## AlNi in R$\bar{3}$m
DFT (LDA) results
volume: 11.7 Å³ per atom
observed: AlNi (Pm-3m): volume 11.96 Å³/atom (diffraction)

## gamma′-Fe4C in Pm-3m
MACE-MPA-0 (machine-learned potential) results
volume: 10.7 Å³ per atom

## Hf2ZrSe6 in P-31m, at 6 GPa
PBE+D3(BJ) results
volume: 21.5 Å³ per atom

## Co$_2$FeMnNi$_4$ in P$\bar{4}$m2
DFT-PBEsol results
volume: 10.6 Å³ per atom

## AgInSTe in I2$_1$2$_1$2$_1$, -0.75% axial strain in the [010] direction
PET-MAD-S 1.6 (machine-learned potential) results
volume: 28.8 Å³ per atom

## MgCdNF in P3m1
DFT (LDA) results
volume: 15.0 Å³ per atom

## ordered Ta$_{0.5}$Nb$_{1.5}$AsN in Pmm2
SevenNet-l3i5 (machine-learned potential) results
remark: doubtful: it relaxed to a cell whose proportions differ from the given one's by over 8%
volume: 14.3 Å³ per atom

## trigonal Se in P3221, +1% uniaxial strain along [0001]
PBE+D3(BJ) results
volume: 24.2 Å³ per atom
observed: unstrained Se (P3121): volume 27.26 Å³/atom (diffraction)

## Ag$_3$In in P$\bar{3}$m1, -2.4% biaxial strain parallel to (0001)
DFT (LDA) results
volume: 17.1 Å³ per atom
observed: unstrained Ag3In (Pm-3m): volume 17.79 Å³/atom (diffraction)

## MoNbS$_3$Se in P3m1
r2SCAN+D3(BJ) results
volume: 19.2 Å³ per atom

## ordered Ba$_{0.5}$Sr$_{0.5}$HfO$_3$ in P4/mmm
SevenNet-0 (machine-learned potential) results
volume: 14.5 Å³ per atom

## YNbO4 in P21, -1.6% biaxial strain in the (100) plane
DFT-PBEsol results
volume: 11.5 Å³ per atom
observed: unstrained YNbO4 (C2/c): volume 12.22 Å³/atom (diffraction)

## Al$_2$As$_3$In in P3m1
revPBE results
volume: 25.9 Å³ per atom

## Ni$_3$PtSi$_4$ in Cmc2$_1$, -0.8% axial strain in the [010] direction
WC results
volume: 12.7 Å³ per atom

## Al$_2$GaIn$_4$P$_7$ in R3m, pressure: 1 GPa
DFT-PBE results
volume: 24.0 Å³ per atom

## Re2OsB2 in P4/mbm
DFT-PBEsol results
volume: 10.8 Å³ per atom

## 1T-titanium diselenide in P$\bar{3}$m1, pressure: 2 GPa
DFT (LDA) results
volume: 19.0 Å³ per atom
observed: TiSe2 (P-3m1) at ambient pressure: volume 21.60 Å³/atom (diffraction)

## CsCl-type HgLi in Pm$\bar{3}$m
DFT-PBE results
volume: 17.2 Å³ per atom
observed: volume 17.76 Å³/atom (diffraction)

## Ba$_2$O$_6$SbTa in R$\bar{3}$
DFT-PBEsol results
volume: 15.1 Å³ per atom

## Li$_3$Zn in Fm$\bar{3}$m
SCAN results
volume: 16.2 Å³ per atom

## ordered Sn$_{0.5}$Ge$_{0.5}$P in I$\bar{4}$2d
PET-MAD-S 1.6 (machine-learned potential) results
volume: 22.5 Å³ per atom

## α-lithium aluminum hexahydride, +1% axial strain in the [0001] direction
PET-OMAD-S (machine-learned potential) results
volume: 8.6 Å³ per atom
observed: unstrained Li3AlH6 (R-3): volume 8.94 Å³/atom (diffraction)

## HfPd$_2$Se$_2$Te$_4$ in P3m1, +0.8% biaxial strain parallel to (0001)
PBE+D3(BJ) results
volume: 24.1 Å³ per atom

## Mn$_2$Pd in P$\bar{3}$m1
DFT-PBE results
remark: not the ground state
volume: 14.8 Å³ per atom